DFT results

Compound, Space group, Case, experiment, Theory, Remark, Result
Ta5CN4, "R-3m, no. 166", under an applied pressure of 4.5 GPa, -, DFT (PBEsol), -, lattice constant a 3.099 Å; lattice constant c 37.83 Å; density 15.40 g/cm³; mean distance to the nearest neighbour 2.174 Å; shortest distance from Ta to its first shell of neighbours 2.163 Å; longest distance from Ta to its first shell of neighbours 2.240 Å
MgZn3O4, "R3m, no. 160", -, -, DFT (PBEsol), -, lattice constant a 3.229 Å; lattice constant c 31.49 Å; density 4.982 g/cm³; mean distance to the nearest neighbour 1.971 Å; shortest distance from Zn to its first shell of neighbours 1.972 Å; longest distance from Zn to its first shell of neighbours 1.981 Å
HfTa3Si4, "Pmm2, no. 25", -, -, DFT (PBE), -, lattice constant a 3.353 Å; lattice constant b 8.006 Å; lattice constant c 4.920 Å; density 10.48 g/cm³; mean distance to the nearest neighbour 2.671 Å
Pb4C3Ge, "Amm2, no. 38", -, -, DFT (PBEsol), -, lattice constant a 3.838 Å; lattice constant b 7.954 Å; lattice constant c 11.30 Å; density 9.027 g/cm³; mean distance to the nearest neighbour 2.354 Å; shortest distance from Ge to its first shell of neighbours 2.597 Å
SnSi3CGe3, "Cm, no. 8", uniaxially strained by +1.5% along [010], -, DFT (PBE), -, lattice constant a 12.73 Å; lattice constant b 3.846 Å; lattice constant c 6.758 Å; density 4.416 g/cm³; mean distance to the nearest neighbour 2.225 Å; shortest distance from Sn to its first shell of neighbours 2.260 Å
anatase-type SnO2, "I41/amd, no. 141", -, "SnO2 (cassiterite, P42/mnm): density = 6.99 g/cm³ (gem-quality mineral)", DFT-LDA, -, lattice constant a 3.979 Å; lattice constant c 10.21 Å; density 6.194 g/cm³; mean distance to the nearest neighbour 2.047 Å; shortest distance from O to its first shell of neighbours 2.047 Å; longest distance from O to its first shell of neighbours 2.072 Å
MoWTe4, "C2/m, no. 12", -, -, rVV10, -, lattice constant a 29.17 Å; lattice constant b 3.599 Å; lattice constant c 6.233 Å; density 8.210 g/cm³; mean distance to the nearest neighbour 2.765 Å; β of the conventional cell 102.3 °
K3Mn2Tl, "Cmce, no. 64", -, -, DFT (PBE), -, lattice constant a 14.90 Å; lattice constant b 14.91 Å; lattice constant c 8.603 Å
Ga8P5As3, Pm, +0.5% biaxial strain in the (100) plane, -, DFT (PBE), -, lattice constant a 6.813 Å; lattice constant b 3.963 Å; lattice constant c 13.05 Å; density 4.416 g/cm³; mean distance to the nearest neighbour 2.405 Å; shortest distance from As to its first shell of neighbours 2.454 Å
ZrTe2, P-3m1, at 6 GPa, "ZrTe2 (CdI2 type, P-3m1) at ambient pressure: a = 3.952 Å; ZrTe2 (P-3m1) at ambient pressure: density = 6.38 g/cm³", PBE+D3(BJ), -, lattice constant a 3.714 Å; lattice constant c 6.320 Å; density 7.618 g/cm³; mean distance to the nearest neighbour 2.837 Å; shortest distance from Zr to its first shell of neighbours 2.837 Å; longest distance from Zr to its first shell of neighbours 2.837 Å
Li5Zr2Co3O10, P1, -, -, PBE+U, -, lattice constant a 5.204 Å; lattice constant b 5.312 Å; lattice constant c 8.039 Å
GeSiCSn, "Pmm2, no. 25", -, -, DFT (PBEsol), -, lattice constant a 3.145 Å; lattice constant b 4.047 Å; lattice constant c 5.639 Å; density 5.354 g/cm³; mean distance to the nearest neighbour 2.107 Å
Sn5SiGe6, P3m1, +2% biaxial strain in the (11-20) plane, -, DFT (PBEsol), -, lattice constant a 4.274 Å; lattice constant c 21.60 Å; density 5.228 g/cm³; mean distance to the nearest neighbour 2.578 Å; shortest distance from Si to its first shell of neighbours 2.541 Å; longest distance from Si to its first shell of neighbours 2.626 Å
HfSi3O8, "P2, no. 3", -1.5% equibiaxial strain in (001), -, DFT (PBE), -, lattice constant a 4.335 Å; lattice constant b 5.070 Å; lattice constant c 4.790 Å; density 6.181 g/cm³; mean distance to the nearest neighbour 1.782 Å; shortest distance from O to its first shell of neighbours 1.712 Å
SiGe, P-3m1, -3% uniaxial strain along [0001], -, DFT (PBEsol), -, lattice constant a 3.943 Å; lattice constant c 12.47 Å; density 3.984 g/cm³; mean distance to the nearest neighbour 2.367 Å; shortest distance from Ge to its first shell of neighbours 2.384 Å; longest distance from Ge to its first shell of neighbours 2.416 Å
ZnPtF6, "R-3m, no. 166", -, -, DFT (PBEsol), doubtful, lattice constant a 9.293 Å; mean distance from the Zn site to its 12 nearest neighbours 2.826 Å
Mg3Zn4O7, "R3m, no. 160", +2% equibiaxial strain in (11-20), -, DFT (PBE), -, lattice constant a 3.305 Å; lattice constant c 57.05 Å; density 4.197 g/cm³; mean distance to the nearest neighbour 2.011 Å; shortest distance from Zn to its first shell of neighbours 2.015 Å; longest distance from Zn to its first shell of neighbours 2.031 Å
BiRu2AsO6, "R3, no. 146", -, -, DFT (PBEsol), -, lattice constant a 5.620 Å; lattice constant c 12.65 Å; density 8.381 g/cm³; mean distance to the nearest neighbour 2.033 Å; shortest distance from Bi to its first shell of neighbours 2.351 Å; longest distance from Bi to its first shell of neighbours 2.450 Å
GaAl2BN4, "I-4, no. 82", -, -, DFT (PBE), -, lattice constant a 4.260 Å; lattice constant c 8.438 Å; density 4.133 g/cm³; mean distance to the nearest neighbour 1.738 Å
MoVSe4, "P-6m2, no. 187", -, -, rev-vdW-DF2, -, lattice constant a 3.310 Å; lattice constant c 12.81 Å; density 6.318 g/cm³; mean distance to the nearest neighbour 2.515 Å
HfTiW2Si4, "Pmm2, no. 25", -, -, r2SCAN meta-GGA, -, lattice constant a 3.021 Å; lattice constant b 7.864 Å; lattice constant c 5.231 Å; density 9.439 g/cm³; mean distance to the nearest neighbour 2.576 Å
Co5Pd, "Cm, no. 8", magnetic ordering: ferromagnetic, -, DFT (PBEsol), -, lattice constant a 9.216 Å; lattice constant b 2.536 Å; lattice constant c 5.949 Å; density 9.919 g/cm³; mean distance to the nearest neighbour 2.433 Å; β of the conventional cell 105.0 °
BiPd, "Cmc21, no. 36", -0.8% equibiaxial strain in (100), "BiPd (Cmc21): a = 8.707, b = 7.203, c = 10.662 Å (diffraction, on the paper's own axes); unstrained BiPd (sobolevskite, P63/mmc): density = 11.88 g/cm³ (X-ray density)", DFT (PBEsol), -, lattice constant a 8.868 Å; lattice constant b 7.139 Å; lattice constant c 10.51 Å; density 12.60 g/cm³; mean distance to the nearest neighbour 2.851 Å; shortest distance from Bi to its first shell of neighbours 2.827 Å
Ga7CCl12, R-3, -, -, DFT (PBE), -, lattice constant a 13.07 Å; lattice constant c 9.141 Å; density 3.409 g/cm³; mean distance to the nearest neighbour 2.404 Å